Computed values

B2 AuZn in Pm-3m was studied in GGA-PBE, where its mean atomic volume equals 16.2 A^3/atom. Experiment gives it a volume of 15.58 Å³/atom (diffraction).

The (100) surface of Ni2B in I4/mcm (9.8 Å film) was studied in GGA-PBEsol, where its work function equals 4.51 eV.

Within GGA-PBEsol, neutral indium on the antimony site in ordered In0.5Ga0.5P0.5Sb0.5 in P2221 (32-atom host supercell, chemical potentials taken from the elemental phases) (remark: doubtful: it includes the strain energy of another functional's geometry) is found to have an E_form of 1.18 eV.

ordered HfNCl0.5Br0.5 in R3m was studied in MACE-MPA-0+D3(BJ) (machine-learned potential), where its bulk modulus B equals 53 GPa.

Cd2NF in R-3m was studied in PW91, where its DOS near E_F (about ±0.2 eV) equals 0.144 states/eV per atom.

A carbon-on-boron substitution in titanium chromium boride TiCrB4 in P6/mmm (6.25% C-doped) was studied in r²SCAN, where its DOS near E_F (about ±0.4 eV) equals 0.307 states/eV per atom, its degree of spin polarisation around E_F equals 55.13 %, its net magnetic moment of the simulation cell (spin only) equals 8.919 μB and its maximum local spin moment equals 2.435 μB.

Within LDA, a neutral aluminum monovacancy (site 2 of 2) in ordered In0.6Al0.4P0.4As0.6 in Cm (30-atom host supercell, chemical potentials taken from the elemental phases) (remark: doubtful: it includes the strain energy of another functional's geometry) is found to have an E_form of 4.38 eV.

Ti2VCN2 in P3m1 was studied in r²SCAN (remark: doubtful: it includes the strain energy of another functional's geometry), where its formation energy equals -1.45 eV/atom.

A two-dimensional structure of W3S5Se in Cm (2L) was studied in LDA (remark: doubtful), where its ionisation energy equals 5.19 eV.

the (001) intermetallic Au2AgSn surface in Cmcm (7.4 Å thick) was studied in optB88-vdW (remark: doubtful), where its DOS near E_F (about ±0.2 eV) equals 0.396 states/eV per atom.

Within LDA, Pt3TeSSe4 in Cm is found to have a DOS near E_F (about ±0.4 eV) of 0.246 states/eV per atom.

Within r²SCAN, the tantalum selenide TaSe4 in P4/mcc is found to have a DOS near E_F (about ±0.4 eV) of 0.248 states/eV per atom.

Within GGA-PBE, the neutral lithium interstitial in SnSi6Ge7 in Cm (calculated in a cell of 42 atoms) is found to have a maximum atomic displacement in the host lattice of 0.109 angstrom.

The (11-20) facet of gallium aluminum indium phosphide GaAlInP3 in P3m1 (4.0 Å thick) was studied in GGA-PBEsol, where its γ_surf equals 0.66 J m-2.

B2 CoAl was studied in GGA-PBE, where its DOS near E_F (about ±0.4 eV) equals 0.442 states/eV per atom.

Within LDA, the (001) orthorhombic PtSi surface (9.0 Å thick) (remark: doubtful: it includes the strain energy of another functional's geometry) is found to have a γ_surf of 1.83 J m-2.

Within GGA-PBEsol, the hafnium zirconium nitride HfZr2N4 in Imma is found to have a theoretical density of 7.470 g/cm^3, a mean nearest-neighbour distance of 2.117 angstrom, a unit-cell edge length a of 6.383 angstrom, a lattice parameter b of 6.416 angstrom, a c-axis length of 9.052 angstrom and a mean nearest-neighbour (NN) distance of hafnium for a coordination number of 4 of 2.181 angstrom.

the (110) HfSiO4 surface in F-43m (8.7 Å thick) was studied in PBE0@PBE, where its theoretical energy band gap equals 3.28 eV. As measured, bulk HfSiO4 (amorphous) has a band gap of 6.0 eV.

Within GGA-PBE, the (11-20) ZrSiC2 surface in R3m (9.9 Å thick) is found to have an ionisation energy of 3.60 eV.

MoO3 in Pm-3m was studied in GGA-PBE (remark: doubtful), where its DOS near E_F (about ±0.4 eV) equals 0.228 states/eV per atom.

intermetallic CuAl in Pm-3m was studied in LDA, where its mean atomic volume equals 12.6 A^3/atom. When CuAl (C2/m) is measured, the volume is 14.03 Å³/atom (diffraction).

the (001) rock-salt LaP surface in Fm-3m (12.1 Å thick) was studied in GGA-PBEsol (remark: doubtful), where its DOS near E_F (about ±0.2 eV) equals 0.051 states/eV per atom.

ordered Zr0.5Ti0.5Se2 in P2/m (biaxially strained by -1.5% in the (100) plane) was studied in PBE+D3(BJ), where its unit-cell edge length a equals 5.972 angstrom, its lattice parameter b equals 3.559 angstrom and its c-axis length equals 6.171 angstrom.

A manganese-on-rhenium substitution in thorium rhenium boride ThReB4 in Cmmm (1 out of 4) was studied in r²SCAN (remark: doubtful: a missing or small moment may come from starting with too little spin, or none), where its substitution energy equals 0.33 eV.

A neutral H interstitial in Ni in R-3m (under +1.6% of biaxial strain in the (111) plane, 27-atom cell) was studied in GGA-PBE, where its DOS near E_F (about ±0.4 eV) equals 1.497 states/eV per atom, its degree of spin polarisation around E_F equals -70.56 %, its net magnetic moment of the simulation cell (spin only) equals 17.28 μB and its maximum local spin moment equals 0.698 μB.

Within r²SCAN, the (110) intermetallic Ru2PtNi surface in Pmmm (4.3 Å thick) is found to have a work function of 5.31 eV.

Within r²SCAN, intermetallic IrCu2Al3 in Cmmm is found to have a DOS near E_F (about ±0.2 eV) of 0.228 states/eV per atom.

NiCuSe2S2 in P2/m was studied in GGA-PBEsol, where its DOS near E_F (about ±0.2 eV) equals 0.547 states/eV per atom.

Within WC, a neutral bismuth monovacancy in bismuth antimonide Bi3Sb5 in R3m (32-atom supercell, Bi-rich conditions) is found to have an E_form of 1.67 eV.

Within r²SCAN, the (001) α-cristobalite SiO2 surface (10.6 Å thick) is found to have an E_vac − E_CBM of 4.14 eV. In the lab, SiO2 (amorphous) shows an electron affinity of 0.9 eV (300 K, approximate).

Within PW91, a neutral silicon monovacancy (site 1 of 4) in ordered Zr0.5Ti0.5Si2 in Amm2 (calculated in a cell of 30 atoms) is found to have a DOS near E_F (about ±0.4 eV) of 0.303 states/eV per atom.

A sheet of InS in P63/mmc (1 layer) was studied in PBE+D3(BJ), where its E_vac − E_CBM equals 4.55 eV.